Simulation summary

Sn$_{5}$Ge$_{10}$Pb (space group P3m1), (0001)-plane biaxial strain: +2% / PET-OMat-S (machine-learned potential) / volume per atom 29.9 Å³ per atom
VNbO$_{5}$ (space group P4/nmm), -0.75% strain applied along the [100] axis / r2SCAN+D3(BJ) / volume per atom 13.1 Å³ per atom
Pt$_{3}$Ni$_{2}$Al (space group Cmmm) / EAM (force field) / volume per atom 13.4 Å³ per atom
C$_{10}$H$_{4}$Cl$_{5}$NO$_{2}$S (space group P$\bar{1}$) / HSE06+D3(BJ) / volume per atom 15.3 Å³ per atom; vs measured: volume 15.86 Å³/atom (294 K, diffraction)